Calculated properties

1. CdI2-type GeTe2: r2SCAN+rVV10 density 6.39 g/cm³, cohesive energy 2.92 eV/atom, states at Fermi level 0.609 per eV per atom
2. orthorhombic MnSn2O5 (space group Cmcm, no. 63): hybrid DFT (HSE06) largest atomic moment 4.11 μB, magnetisation 0.00 T, lead of parallel spins over the best other order -10 meV per magnetic atom
3. trigonal CdZn2Sn3O9 (space group P3c1, no. 158): hybrid DFT (HSE06) computed band gap 2.81 eV
4. monoclinic PbSiO3 (space group C2/c, no. 15): r2SCAN+rVV10 bulk modulus 84 GPa [measured: PbSiO3 (P2/c): bulk modulus 52 GPa (synchrotron X-ray diffraction in a diamond anvil cell with helium)]
5. monoclinic Ca2Pt(OH)2S2 (space group C2/m, no. 12): hybrid DFT (HSE06) computed band gap 1.70 eV
6. CeSiO (space group Cmcm): DFT (r2SCAN) density 5.67 g/cm³, energy above competing phases 52 meV/atom, cohesive energy 6.05 eV/atom, states at Fermi level 0.73 per eV per atom
7. Rb32AcTi7O31F (space group P1), (110) surface: DFT (r2SCAN) surface energy 0.33 J/m²
8. YScO3 (space group Pnma): hybrid DFT (HSE06) electronic permittivity 4.07, lowest optical vibration at Γ 97 cm⁻¹, highest vibration at Γ, with the longitudinal shift 715 cm⁻¹
9. tetragonal ZnTa2O6 (space group P4_2/mnm, no. 136): hybrid DFT (HSE06) computed band gap 4.51 eV [measured: ZnTa2O6 (Pbcn): band gap 4.36 eV]
10. CuHf4S8 (space group Pmma): DFT (r2SCAN) density 6.23 g/cm³, energy above competing phases 15 meV/atom, cohesive energy 5.73 eV/atom, states at Fermi level 0.25 per eV per atom
11. monoclinic Tl3InZr2O10 (space group P2_1/m, no. 11), (013) facet, against: water: DFT (r2SCAN) (remark: about 0.4 eV less on a face of like energy) semilocal ionisation energy 7.11 eV, semilocal electron affinity 6.02 eV
12. γ-MoC: DFT (LDA) bulk modulus 389 GPa
13. monoclinic LuTa2C3 (space group C2/m, no. 12), (10-1) facet: DFT (r2SCAN) work function 3.43 eV
14. hexagonal Nb (space group P6/mmm, no. 191): DFT (r2SCAN) net moment 0.00 μB per atom
15. cubic Gd3As5O12 (space group I-43m, no. 217): DFT (r2SCAN) (remark: the magnetic order is undecided) net moment 0.35 μB per atom
16. Pa2GeO6 (space group Cc): r2SCAN+rVV10 shear modulus 48 GPa, Young's modulus 121 GPa